Calculated properties

[SevenNet-l3i5 (machine-learned potential)] infinite-layer SrCuO2 (space group P4/mmm): formation energy = -1.72 eV atom⁻¹
[DD-r2SCANH] tetragonal potassium azide, -1% uniaxial deformation along [100]: theoretical smallest valence-to-conduction band gap at the same k-point = 7.688 eV
[PBEsol] ordered In0.2Ga0.8P (space group R3m, rhombohedral), +1% uniaxial deformation along [0001] (remark: doubtful): low-frequency dielectric constant = 13.2
[r2SCAN+D3(BJ)] BaZnAg2Ga (space group I4mm): electronic density of states near the Fermi level (within about 0.4 eV) = 0.493 states/eV per atom, ΔH_mix relative to BaZn3Ga (I4mm) and BaAg3Ga (I4mm) = 0.934 meV atom⁻¹
[PBEsol] MgZnSi2P4 (space group Cm): mean atomic volume = 19.8 Å^3/atom
[PBEsol] MAX-phase Ta2GaC: mean atomic volume = 14.0 Å^3/atom
[r²SCAN] Zr4Cu3PdAl4 (space group P2/m, monoclinic): calculated density = 6.465 g/cm³, ⟨dNN⟩ = 2.717 Å, a = 5.205 Å, unit cell dimension b = 5.258 Å, c-axis lattice parameter = 7.225 Å, lattice parameter β (conventional cell) = 90.08 °
[PET-OMAD-S (machine-learned potential)] Hg2Sn2Bi3As (space group C2, monoclinic): formation energy = 0.10 eV atom⁻¹
[optB88-vdW] Sr2CN2F2 (space group P-3m1, trigonal), +1% uniaxial deformation along [1-100]: theoretical E_gap = 3.75 eV
[r²SCAN] ScCd2BiO6 (space group R3) (remark: without LO-TO splitting): highest Γ-point phonon frequency = 654 cm⁻¹
[PBEsol] h-MgO (space group P63/mmc), at 4 GPa (remark: without LO-TO splitting): highest Γ-point phonon frequency = 558 cm⁻¹; vs lab value: MgO (rocksalt, Fm-3m) at ambient pressure: highest zone-centre phonon 396.5 cm⁻¹ (single crystal, 295 K, infrared reflectance)
[PET-OMat-S (machine-learned potential)] Sc2GaN3 (space group I4/mmm, tetragonal), at 9 gigapascals: mean atomic volume = 10.6 Å^3/atom